DFT results

We ran a model fitted to full electron-phonon transport (PBEsol, on bands fitted to HSE06's, with spin-orbit coupling) on As₄S₃ (tetraarsenic trisulfide) (space group P2₁/m) (carriers: holes) and found that its best power factor with holes, as a mean over directions, by a model fitted to full matrix elements is 3.9 μW/(cm K²).
We ran r²SCAN+rVV10 on MoK₂O₂F₄ (space group Cm) and found that its net magnetic moment is 0.00 μB/atom.
We ran HSE06 with spin-orbit coupling where it matters, averaged at 300 K, over all directions on SnSrO₂ (space group C2/c) and found that its mean hole mass in HSE06 is 0.74 mₑ.
We ran r²SCAN on the Zn₉Cu₁₄Si₃ (112̄0) surface (space group R3m) and found that its surface energy is 1.19 J/m2.
When Ta₂CaO₄ (space group Pbcm) is calculated with r²SCAN, the net magnetic moment is 0.00 μB/atom.
We ran r²SCAN on SiC (silicon carbide) (space group P6₃) and found that its density is 3.18 g/cm³, its energy above competing phases is 38 meV/atom and its cohesive energy is 6.40 eV/atom. In experiments on SiC (4-layer polytype, P63mc), the density is 3.2 g/cm³ (ceramic, sintered, mixed 4H/6H, powder with 1.69 wt% O). In experiments on SiC (phase not stated), the cohesive energy is 6.15 eV per atom.
We ran r²SCAN+rVV10 on the (11-23) surface of HgIn4P4S (space group R3m) and found that its surface energy is 0.83 J/m2.
When the Bi₄As₄O₁₁S (0 1 0) surface (space group P1̄) is calculated with r²SCAN+D4, the surface energy is 0.29 J/m2.
We ran mBJ on Zn₂HgSe₃ (space group Imm2) and found that its computed band gap in mBJ is 1.53 eV.
When the AlZnSc₂ (1 1 0) surface (space group Fm3̄m) is calculated with r²SCAN+rVV10, the work function is 4.04 eV.
When Os₂MoMg (space group Fm3̄m) is calculated with r²SCAN+rVV10, the formation energy is 0.07 eV/atom.
When cubic yttrium oxyfluoride (space group F4̄3m) is calculated with a fit to the RPA's screening (on r²SCAN's bands), the inverse range of the screening is 1.46 Å⁻¹.
We ran r²SCAN on Sc₃O₄F (space group Cmcm) and found that its bulk modulus is 134 GPa.
When V2O5 (space group P6/mmm) is calculated with GW (G₀W₀@r²SCAN), the computed band gap is 0.97 eV. Measurements on V2O5 (orthorhombic layered (Pmmn)) find an optical gap of 2.3 eV (single crystal, 300 K, transmission EELS).
When Hg₂MgCs₂Te₄ (space group Ibam) is calculated with HSE06, the computed band gap is 2.04 eV.
When SrHfV2O8 (space group P21/c) is calculated with r²SCAN+U, the density is 5.80 g/cm³ and the energy above competing phases is 29 meV/atom.